Formula; Symmetry; Functional; Atomic volume [Å^3/atom]; measured
tetragonal lanthanum yttrium germanide (LaY2Ge6); P-4m2, tetragonal; r²SCAN; 22.2; -
trigonal samarium scandium nitride (Sm2ScN3); P-3m1, trigonal; GGA-PBE; 14.7; -
tetragonal Sc-Fe-Ru compound Sc2FeRu; I4/mmm, tetragonal; r²SCAN; 16.9; -
CoCrO3(PO4); P21; r²SCAN+U; 13.8; -
cubic chromium nitride (CrN); Pm-3n, cubic; r²SCAN; 13.2; CrN (Fm-3m): volume 8.92 Å³/atom (diffraction)
orthorhombic copper manganese oxide (CuMn2O4); Imma, orthorhombic; r²SCAN; 10.6; CuMn2O4 (Fd-3m): volume 10.25 Å³/atom (diffraction)
hexagonal Rh-Tl compound RhTl; P63/mmc, hexagonal; r²SCAN; 20.9; -
rhombohedral potassium sodium arsenide (K4NaAs2); R-3m, rhombohedral; r²SCAN+rVV10; 40.4; -